Calculated properties

| Formula | Symmetry | Case | experimental value | Theory | Remark | Result |
|---|---|---|---|---|---|---|
| triclinic C10H8Cl2F2N2Pt | P-1 | under 0.5 GPa | - | r²SCAN+rVV10 | doubtful | orientationally averaged effective hole mass (harmonic average) 8.914 m₀ |
| rhombohedral LiNO3 | R-3c | uniaxial [1-100] strain of +1.5% | - | GGA-PBEsol | doubtful | conduction-band effective mass 3.91 m₀ |
| trigonal CdHgS6Zn4 | P3m1 | - | - | evGW0@r²SCAN | - | calculated minimum direct energy gap 1.900 eV |
| TaFeB2 | Pnma | - | - | PET-OMat-S (machine-learned potential) | - | G_H 180.0 GPa; Hill Young's modulus E_H 443.5 GPa; ω_max(Γ) of the simulation cell 827.5 cm-1; Hill-averaged Poisson ratio 0.232; isotropic aggregate V_P 6.828 km/s; transverse sound velocity v_t of the polycrystalline aggregate 4.034 km/s |
| rhombohedral As3H4MnNS6 | R3 | (0001) biaxial strain, ε = +1.5% | - | r²SCAN+rVV10 | - | conduction-band effective mass 0.88 m₀ |
| cubic Co3Sb | Pm-3m | - | - | HSE06 | - | formation energy per atom 0.44 eV atom⁻¹ |
| tetragonal Br4Cl2In2Pd | I4/mmm | uniaxial [001] strain of -0.5% | - | GGA-PBEsol | - | strain energy 0.039 meV atom⁻¹; uniaxial stress σ (positive in tension) -0.059 GPa |
| orthorhombic Co12TaTi3 | Immm | - | - | r²SCAN | doubtful | unit cell dimension a 4.982 angstrom; b-axis lattice constant 7.694 angstrom; length of lattice vector c 9.970 angstrom; mass per unit volume 8.967 g/cm3; mean nearest-neighbor separation 2.478 angstrom; shortest bond length from Ti to its first coordination sphere 2.469 angstrom |
| Cs2CoH4 | I4/mmm | - | - | GGA-PBEsol | - | formation energy per atom -0.05 eV atom⁻¹ |
| tetragonal AgCo2Cu3 | P4/mmm | - | - | PET-OMat-S (machine-learned potential) | - | formation energy per atom 0.20 eV atom⁻¹ |
| hexagonal AlBa6PSb | P-6 | - | - | PET-OMat-S (machine-learned potential) | - | G_H 10.47 GPa; Hill Young's modulus E_H 27.09 GPa; elastic tensor component C11 35.49 GPa; elastic tensor component C12 22.27 GPa; elastic tensor component C13 12.60 GPa; elastic tensor component C33 33.25 GPa |
| cubic antiperovskite Ba3OSn | - | under 6 GPa | Ba3OSn (Pm-3m) at ambient pressure: volume = 32.34 Å³/atom (diffraction) | GGA-PBEsol | - | volume per atom 27.9 Å³/atom |
| tetragonal Fe2NiPZn | P4/mmm | - | - | SOGGA | not the ground state | volume per atom 13.7 Å³/atom |
| RhPdNi2Ge2 | P4mm | +1.5% uniaxial strain along [100], other dimensions held | - | OFR2 | - | DOS within ~0.2 eV of E_F 0.415 states/eV per atom |
| Cu2HPS4 | P1 | - | - | GGA-PBEsol | - | formation energy per atom -0.27 eV atom⁻¹ |
| Tl2TeO4 | I4/mmm | - | - | r²SCAN | - | elastic tensor component C13 30.68 GPa; elastic tensor component C33 35.68 GPa; elastic tensor component C44 5.27 GPa; Hill-averaged Poisson ratio 0.296 |